RbAu3Se2 in P-3m1 by r2SCAN+rVV10 => total magnetic moment per atom 0.00 μ_B/atom
zincblende zinc sulfide in F-43m by r2SCAN, static, by perturbation theory => d_powder(ω = 0) 8.42 pm/V, maximum static SHG coefficient for parallel polarizations 11.51 pm/V
Tl2BaSiS4 in I-42m by DFT (PBE) => total magnetic moment per atom 0.00 μ_B/atom
Sr2CaMoO6 in Pmmn by r2SCAN meta-GGA => total magnetic moment per atom 0.00 μ_B/atom
Nb2BP in P63/mmc by r2SCAN meta-GGA => bulk modulus B 213 GPa
Mg2NiTaO6 in R3 by r2SCAN+U => calculated band gap 1.79 eV
iron(III) fluoride in Pmmm by r2SCAN+U => largest site-resolved magnetic moment 4.09 Bohr magnetons, magnetisation μ0M 0.00 T, E(lowest non-FM order) − E(FM) -138 meV per magnetic atom [experiment: FeF3 (Fd-3m): ordered moment 3.32 μB (for Fe, by neutron scattering); FeF3 (R-3c): saturation magnetisation 0.004 T (300 K, weak ferromagnetic moment)]
NiV2F12 in R-3 by r2SCAN+U (remark: the magnetic order is undecided) => total magnetic moment per atom 0.00 μ_B/atom
Rb2MnCr2Te5 in P3m1 by r2SCAN+rVV10 => V/N 30.7 Å3/atom
AuMo3SeI5 in P-1 by r2SCAN meta-GGA => calculated band gap 1.67 eV
KCrF6 in R-3 by r2SCAN+U fit to orders => magnon bandwidth from energy mapping 2 meV, Weiss constant from a fit to ordered spin states 2 K, Dsw (energy-mapping method) 4 meV Å²
alpha-molybdenum trichloride in C2/m by r2SCAN+rVV10 => calculated band gap 2.35 eV
Cs4CuO4 in P-1 by r2SCAN meta-GGA => calculated Eg^dir 0.89 eV
Rb2NaVCl6 in Fm-3m by r2SCAN+rVV10 => V/N 25.7 Å3/atom
Rb3CuO2 in P42/mnm by an optimally tuned hybrid (PBE-based) => optimally tuned short-range exact-exchange fraction 23.1 %, Wannier spread Ω of the orbital used for tuning 2.91 Å²
ZnRh2O4 in Fd-3m by HSE06 hybrid DFT => calculated Eg^dir 2.90 eV [experiment: band gap 2.1 eV (normal spinel, approximate value, ligand-field gap)]
Cs6Te2BrCl in P-3m1 by r2SCAN+rVV10 => V/N 44.6 Å3/atom
K3VSe4 in R3c by DFT (PBE) => V/N 32.4 Å3/atom
Mg2InO2(BO3) in Pm by r2SCAN meta-GGA => bulk modulus B 149 GPa
NaSrSb in P4/nmm by r2SCAN meta-GGA => V/N 32.3 Å3/atom
CuMn(CO3)2 in P-1 by r2SCAN+U => formation energy per atom -1.55 eV atom⁻¹
Ba3Fe2O5(OH)4 in P1 by r2SCAN+rVV10 => largest site-resolved magnetic moment 3.66 Bohr magnetons, magnetisation μ0M 0.00 T, E(lowest non-FM order) − E(FM) -3 meV per magnetic atom
LaPtGe in P63/mmc by DFT (PBE) => calculated density 9.69 g/cm³, signed distance to the hull of all other phases (positive above) 27 meV per atom, cohesive energy Ec 5.57 eV atom⁻¹, electronic DOS g(EF) 1.09 per eV per atom
orthorhombic NdNiO3 by r2SCAN meta-GGA (remark: 4f moments left out) => total magnetic moment per atom 0.20 μ_B/atom
K2Au in I4/mcm by DFT (PBE) => formation energy per atom -0.21 eV atom⁻¹
V4Os3Si in Im-3m, spin-restricted by r2SCAN meta-GGA => V/N 13.3 Å3/atom
half-Heusler MnRuSb by r2SCAN meta-GGA => formation energy per atom -0.18 eV atom⁻¹
Mo2CoBe3 in P63/mmc by PBEsol+DMFT at 600 K with a fixed double counting, paramagnetic => PM-state E_gap (DMFT) 0.0 eV, correlation-induced mass enhancement calculated with DMFT 1.2, coefficient of the T-linear electronic heat capacity per formula unit in DMFT 12.4 mJ/(mol K²), largest DMFT instantaneous on-site magnetic moment (z component) 1.74 Bohr magnetons, largest long-lived local moment along one axis in paramagnetic DMFT 0.2 Bohr magnetons
Fe3CuBe2Si2 in P-4m2 by r2SCAN meta-GGA => calculated density 6.30 g/cm³, signed distance to the hull of all other phases (positive above) 67 meV per atom, cohesive energy Ec 4.51 eV atom⁻¹, electronic DOS g(EF) 0.30 per eV per atom
Cr2B2O5 in Cmmm by r2SCAN+U => largest site-resolved magnetic moment 3.04 Bohr magnetons, magnetisation μ0M 0.00 T, E(lowest non-FM order) − E(FM) -84.8 meV per magnetic atom
Ca2MnFe2O8 in C2 by r2SCAN meta-GGA => largest site-resolved magnetic moment 3.67 Bohr magnetons, magnetisation μ0M 0.00 T, E(lowest non-FM order) − E(FM) -79 meV per magnetic atom
Zr3Os3Si2B in P-62m by r2SCAN meta-GGA => calculated band gap 0.00 eV